Computed values

When the neutral Lu vacancy (next to 2 S and 4 Se) in Lu4SSe3 (Pm-3m, cubic) (32 atoms/cell) is calculated with r2SCAN+D4, the density of states within about 0.4 eV of the Fermi energy is 0.402 states/eV per atom. When Au substituting for Ag in NbMo5PtAg (Pmm2) (1 in 4) is calculated with r²SCAN, the density of states within about 0.4 eV of the Fermi energy is 0.957 states/eV per atom. When Nb4W3 (R-3m) is calculated with r²SCAN, the atomic volume is 16.9 Å^3/atom. When CaY8 (I4/mmm, tetragonal) is calculated with GGA-PBEsol, the density of states within about 0.4 eV of the Fermi energy is 1.558 states/eV per atom. We ran rev-vdW-DF2 on BiS2Sb3Se2Te2 (Pm, monoclinic) and found that its atomic volume is 28.7 Å^3/atom. We ran HSE on the neutral Pt vacancy in Ca2PdPtSn4 (Amm2, orthorhombic) (32 atoms/cell) and found that its density of states within about 0.4 eV of the Fermi energy is 0.305 states/eV per atom. When Hf3ZrIn4N8 (I4mm) is calculated with BEEF-vdW (remark: doubtful: it includes the strain energy of another functional's geometry), the excess enthalpy over a mechanical mixture of P4/nmm HfInN2 and P4/nmm ZrInN2 is -1.014 meV/atom. We ran GGA-PBEsol on a neutral Ti-on-Si antisite in TiNi2Si2 (I4/mmm) (25-atom cell, from the pure elements) and found that its defect formation energy is 2.39 eV. We ran GGA-PBEsol on C6Nb3Ta2Ti3 (Pm, monoclinic) and found that its E_f is -0.72 eV/atom. When the neutral W vacancy (6-fold site) in As6MoTaW2 (Cm, monoclinic) (30 atoms/cell) is calculated with HSE, the density of states within about 0.4 eV of the Fermi energy is 0.308 states/eV per atom. When the (1 0 0) orthorhombic CuO2Sr surface (5.4 Å thick) is calculated with HSE, the theoretical bandgap energy is 0.00 eV. When CuO2Sr (Cmcm) is measured, the optical gap is 1.42 eV (roughly, for light polarised along the Cu–O chains, at 300 K, by optical absorption and photoreflectance, on a single crystal). When Ge3Ni5 (P63/mcm, hexagonal) is calculated with r2SCAN+SOC, the density of states within about 0.4 eV of the Fermi energy is 0.393 states/eV per atom.